First-principles data

HSEsol gives Al4HfZr2C6 (0001) in R-3m (film 16.3 angstroms in thickness) a calculated electronic band gap of 0.0 eV.
hybrid DFT (HSE06) predicts that La2AuP2O (110) in C2/m (film 11.9 angstroms in thickness) has a calculated electronic band gap of 0.8 eV.
DFT (LDA) predicts that MnIr5 in Cmmm has a calculated electronic band gap of 0.0 eV.
DFT (LDA) predicts that BaIr8P4 in I4/m has a calculated electronic band gap of 0.0 eV.
DFT (r2SCAN) predicts that Cd5Hg7S12 in Pm has a calculated electronic band gap of 0.3 eV.
rev-vdW-DF2 gives ordered NbW0.2Mo0.8 (101) in P4/mmm (film 6.3 angstroms in thickness) a calculated electronic band gap of 0.0 eV.
DFT (PBEsol) predicts that Au2Ag (001) in I4/mmm (film 12.3 angstroms in thickness) has a calculated electronic band gap of 0.0 eV.
HISS+SOC predicts that an isolated sheet of MoVTe4 in Cm (3-layer-thick film) has a calculated electronic band gap of 0.0 eV.
SOGGA11 predicts that BaCa3Sr4Cd8 in R3m has a calculated electronic band gap of 0.0 eV.
hybrid DFT (HSE06) gives VCu4Ru4 in I4/mmm a calculated electronic band gap of 0.0 eV.
DFT (r2SCAN) predicts that V3Ru2 in P4/mmm has a calculated electronic band gap of 0.0 eV.
hybrid DFT (HSE06) predicts that SrLa2SnO6 (001) in P2_1/c (film 6.0 angstroms in thickness) has a calculated electronic band gap of 3.8 eV.
DFT (r2SCAN) predicts that Y2RhNiAl (100) in Imm2 (film 8.2 angstroms in thickness) has a calculated electronic band gap of 0.0 eV.
HSE12 gives the (100) surface of TiSiO4 in P-421m (6.6 Å film) a calculated electronic band gap of 4.6 eV.
HSE12s gives RuAl2 in Fddd a calculated electronic band gap of 0.5 eV. In experiments on it, the band gap is 0.3 eV (polycrystal, 95% dense, Arrhenius fit of resistivity above 500 K).
HISS gives Ca3PdGa3Ge2 in P-62m a calculated electronic band gap of 0.0 eV.
hybrid DFT (HSE06) gives Sc2TiAs3 in I4/mmm a calculated electronic band gap of 0.0 eV.
hybrid DFT (HSE06) gives AgBiSTe (100) in P4/nmm (film 7.0 angstroms in thickness) a calculated electronic band gap of 0.0 eV.
hybrid DFT (HSE06) predicts that Ba2ZnO3 in C2/c has a calculated electronic band gap of 4.4 eV.
HSE06+D3 gives a sheet of CdBr2 in R-3m (3 layers) a calculated electronic band gap of 4.2 eV.
MVS predicts that a thin (10-10)-oriented layer of Ni2InGa2 (≈11-Å-thick layer with the outermost Ga substituted by Pb, indices in the ordered crystal's lattice basis) has a calculated electronic band gap of 0.0 eV.
HSEsol predicts that ScHf3C2S2 in P3m1 has a calculated electronic band gap of 0.0 eV.
rSCAN gives ordered HfSn0.5Ge0.5O4 in I-4m2 a calculated electronic band gap of 3.9 eV.
DFT (LDA) gives InHBr (001) in C2/m (film 17.9 angstroms in thickness) a calculated electronic band gap of 2.1 eV.